DFT results

With rigid-ion Morse (force field), we obtain for cubic perovskite BaGeO3 (initialized in the C2/m phase) a V/N of 12.0 A^3/atom. With DFT-LDA, we obtain for ordered TiSe0.5S0.5 (Pmm2, orthorhombic) ((010)-plane biaxial strain: +3.6%) a V/N of 15.8 A^3/atom. With DFT (PBEsol), we obtain for Cs1 Ge2 I6 Rb1 (P4/mmm, tetragonal) (P = 2 GPa) a V/N of 37.0 A^3/atom. Calculations on Co1 Fe1 Si4 (R-3m, rhombohedral) (P = 15 GPa) with optB88-vdW yield a V/N of 12.1 A^3/atom. With r2SCAN meta-GGA, we obtain for LiInSe2 (I4/mcm) a V/N of 24.0 A^3/atom. With PBE+D3(BJ), we obtain for 2H-WSe2 (uniaxially strained by -1.6% along [1-100]) a V/N of 19.6 A^3/atom. Experiment gives unstrained WSe2 (P63/mmc) a volume of 20.15 Å³/atom (diffraction). With DFT (PBEsol), we obtain for VNbO4 (P-421m) (spins ferromagnetic) a V/N of 10.8 A^3/atom. With DFT (PBE), we obtain for delafossite CuInO2 (R-3m, rhombohedral) (uniaxially strained by -1% along [0001]) a V/N of 14.2 A^3/atom. In the lab, unstrained CuInO2 (R-3m) shows a volume of 13.60 Å³/atom (diffraction). With DFT (PBE), we obtain for Co5 Fe3 (Pmm2, orthorhombic) a V/N of 11.3 A^3/atom. With DFT (PBE), we obtain for AuAlSb4O12 (P2/m) a V/N of 12.4 A^3/atom. With r2SCAN meta-GGA, we obtain for ordered Hf0.6Zr0.4N (Immm, orthorhombic) ((100)-plane biaxial strain: +1%) a V/N of 11.9 A^3/atom. With WC, we obtain for ordered Na2Mg0.5Cd0.5 (I422, tetragonal) a V/N of 30.7 A^3/atom. With PET-MAD-S 1.6 (machine-learned potential), we obtain for Ge2 N2 O1 (Cmc21, orthorhombic) ((100)-plane biaxial strain: +1%) a V/N of 14.0 A^3/atom. Experiment gives unstrained Ge2 N2 O1 (Cmc21) a volume of 13.68 Å³/atom (diffraction). Calculations on rock-salt ZrN with DFT (PBEsol) (remark: doubtful) yield a V/N of 11.8 A^3/atom. In experiments on it, the volume is 11.99 Å³/atom (diffraction). With DFT (PBEsol), we obtain for anti-Ruddlesden–Popper Ca4As2O a V/N of 22.2 A^3/atom. With DFT (PBEsol), we obtain for Bi1 Na1 O6 Zr2 (R3, rhombohedral) ((10-10)-plane biaxial strain: -1%) a V/N of 13.3 A^3/atom. Calculations on C1 In1 La3 (Pm-3m, cubic) with revPBE yield a V/N of 29.4 A^3/atom. Calculations on Hg1 Pb1 Te2 (R-3m, rhombohedral) (P = 3 GPa) with r2SCAN meta-GGA yield a V/N of 29.7 A^3/atom. With DFT (PBE), we obtain for zinc-blende GaAs (F-43m) a V/N of 23.8 A^3/atom. Experiment gives it a volume of 22.59 Å³/atom (diffraction). With DFT (PBE), we obtain for Hf1 N2 Ta1 (P4/mmm, tetragonal) a V/N of 11.2 A^3/atom. Calculations on Cs1 Hg1 Se3 Y1 (Cmcm, orthorhombic) ((001)-plane biaxial strain: +1%) with DFT-LDA yield a V/N of 29.7 A^3/atom. Measurements on unstrained Cs1 Hg1 Se3 Y1 (Cmcm) find a volume of 30.65 Å³/atom (153 K, diffraction). Calculations on Bi3 Ga5 P2 (Imm2, orthorhombic) ((100)-plane biaxial strain: -4.5%) with DFT (PBE) yield a V/N of 26.2 A^3/atom. Calculations on Zr3Se2S4 (P-1) (+1% biaxial strain in the (001) plane) with r²SCAN+D3(BJ) yield a V/N of 24.1 A^3/atom. Calculations on Sr (Fm-3m) with AM05 yield a V/N of 53.3 A^3/atom. Experiment gives it a volume of 56.32 Å³/atom (diffraction). Calculations on B7 In1 N8 (P-6m2, hexagonal) with PBE+D3(BJ) yield a V/N of 10.8 A^3/atom. Calculations on Fe6 Ni1 Pt1 (P4/mmm, tetragonal) with EAM (force field) (remark: doubtful: it relaxed to a cell whose proportions differ from the given one's by over 8%) yield a V/N of 11.5 A^3/atom. Calculations on Ga1 Na1 Se1 Te1 (P4mm, tetragonal) with DFT-LDA yield a V/N of 23.1 A^3/atom. With PET-OMat-S (machine-learned potential), we obtain for La2 O10 Ti3 Zn1 (I-4m2, tetragonal) (P = 8 GPa) a V/N of 11.9 A^3/atom. Calculations on Zr4AgCu (C2/m) (+2.25% biaxial strain in the (010) plane) with r2SCAN meta-GGA yield a V/N of 20.9 A^3/atom. With DFT (PBE), we obtain for Cd1 Mg1 S8 Zn6 (P-42m, tetragonal) a V/N of 21.2 A^3/atom. With DFT (PBEsol), we obtain for Co6ZrSiGe5 (P6mm) (-3% biaxial strain in the (0001) plane) a V/N of 12.0 A^3/atom. Calculations on Ag2In2SSe3 (C2) (-0.75% uniaxial strain along [100]) with PET-MAD-S 1.6 (machine-learned potential) yield a V/N of 26.8 A^3/atom.